DFT results

Compound  Space group  Case  Method  Remark  Result  experiment
TiSb₂ (101)  I4/mcm  -  r2SCAN  -  surface energy σ 0.94 J m⁻²  -
Cu₂SiSe₃  Cc  -  r²SCAN+rVV10  -  elastic shear modulus 32 GPa; Young's modulus 83 GPa  -
La₃CoCu  P1̄  -  r2SCAN  -  magnetic moment per atom 0.00 μB per atom  -
Ge₃Te₂S  P3̄m1  -  HSE06  -  calculated E_g 0.38 eV  -
Li₂Mo(PO₄)₂  P3̄  -  r²SCAN+U  the magnetic order is undecided  maximum atomic magnetic moment μ_max 1.20 μB; spontaneous magnetization 0.16 T; ferromagnetic stabilization energy relative to the lowest competing magnetic order 0.0 meV per magnetic atom  -
ZnTiN2  Pna21  -  r2SCAN  -  heat of formation -1.06 eV per atom  -
TlY(BO3)2  R-3  -  a learned potential, at 300 K with vibrations, on a structure that the potential relaxed and DFT didn't  -  volume at room temperature from a machine-learned potential including vibrational effects 11.54 A^3/atom  -
orthorhombic YNiO₃  -  -  r2SCAN  -  stabilization energy of the lowest collinear or noncollinear state relative to the ferromagnet 0.0 meV per magnetic atom  -
LaPt₄B  P6/mmm  -  r2SCAN  -  atomic volume 16.7 A^3/atom  -
ThFeAl₄  Cmcm  -  r2SCAN  -  heat of formation -0.32 eV per atom  -
ScMnGe  P-62m  -  r2SCAN  -  magnetic moment per atom 0.00 μB per atom  -
Sr₂Ga₂O₅  Ima2  -  HSE06  -  calculated direct band gap 3.43 eV  -
Sr2CrO5  C2/m  (001) surface, no spin  r²SCAN+U  -  ionization potential (IP) 5.68 eV  -
Y₃Te₂  Pnma  -  r2SCAN  -  ρ 6.04 g/cm³; decomposition energy ΔE_d (compound minus competing phases) -4 meV atom⁻¹; cohesive energy of the solid 4.63 eV per atom; DOS(E_F) 0.38 per eV per atom  -
CuAl₃P₂Se₂  P4̄m2  -  r2SCAN  -  atomic volume 21.1 A^3/atom  -
MgHfN₂  I4₁/amd  -  r2SCAN  -  atomic volume 11.2 A^3/atom  -
IrPS  P2₁3  -  HSE06  -  atomic volume 14.9 A^3/atom  -
IrAsTe  P2₁3  -  HSE06  -  calculated E_g 1.48 eV  -
Mg2Al2Se3S2  P-3m1  -  r2SCAN  -  calculated E_g 2.05 eV  -
Cr₂F₅  C2/c  -  r2SCAN  -  maximum atomic magnetic moment μ_max 3.03 μB; spontaneous magnetization 0.00 T; ferromagnetic stabilization energy relative to the lowest competing magnetic order -12 meV per magnetic atom  ordered moment 2.66 μB (for Cr, 2 K, neutron powder diffraction)
alpha-LiMgP  -  -  a learned potential, at 300 K with vibrations, on a structure that the potential relaxed and DFT didn't  -  volume at room temperature from a machine-learned potential including vibrational effects 17.97 A^3/atom  -
NbCoB₂  Pnma  -  r2SCAN  -  bulk modulus B_0 277 GPa  -
WP  I4₁md  -  r2SCAN  -  bulk modulus B_0 256 GPa  -
Hf₃GeO₈  I4̄2m  -  HSE06  -  calculated direct band gap 6.59 eV  -